{"compound": "Li-Ca-Bi compound LiCaBi2", "space_group": "Fm-3m", "method": "r2SCAN", "formation energy from the elements [eV/atom]": -0.55}
{"compound": "Hf2ZrTiH4", "space_group": "Cmmm", "system": "element: H", "method": "PBEsol, harmonic", "PBEsol frequency of the lowest zone-center optical mode (imaginary given as negative) [1/cm]": 89, "ω_max(Γ) (PBEsol, no NAC) [1/cm]": 1385, "minimum phonon wavenumber over wave vectors that double the unit cell (DFT-PBEsol, negative when imaginary) [1/cm]": 48, "largest imaginary phonon frequency from PBEsol (shown as negative, 0 if none) [1/cm]": 0, "maximum phonon frequency (PBEsol) [1/cm]": 1391, "average phonon wavenumber in GGA-PBEsol [1/cm]": 715}
{"compound": "Li4(BH4)Cl3", "space_group": "P31c", "method": "r2SCAN", "high-frequency dielectric constant": 2.46, "lowest zone-centre optical mode frequency [1/cm]": 37, "maximum zone-center phonon frequency with LO-TO splitting [1/cm]": 2484}
{"compound": "potassium mercury telluride (K6HgTe4)", "space_group": "P6_3mc", "method": "r2SCAN+rVV10", "computed band-gap energy [eV]": 1.48}
{"compound": "lithium tantalum hydride (Li2TaH5)", "space_group": "R-3m", "method": "phonons alone in PBEsol, at 300 K", "electron MFP at 300 K [nm]": 2.8}
{"compound": "GeSb2I2", "space_group": "R-3m", "system": "temperature: 300, bands: hse06, carriers: holes, doping: 19", "method": "r2SCAN's bands fitted to HSE06's (with spin-orbit coupling)", "E_g used (HSE06+SOC) [eV]": 1.04}
{"compound": "hafnium titanium silicide (HfTiSi)", "space_group": "I4/mmm", "method": "r2SCAN", "maximum local moment m_max [Bohr magnetons]": 0.63, "spontaneous magnetization [T]": 0.00, "magnitude of the spin polarization at the Fermi level [%]": 0.0, "ferromagnetic stabilization energy relative to the lowest competing magnetic order [meV per magnetic atom]": -7}
{"compound": "CuScS2", "space_group": "P21/m", "expt.": "CuScS2 (P3m1): volume 18.40 Å³/atom (diffraction)", "method": "r2SCAN", "atomic volume [Å3/atom]": 18.8}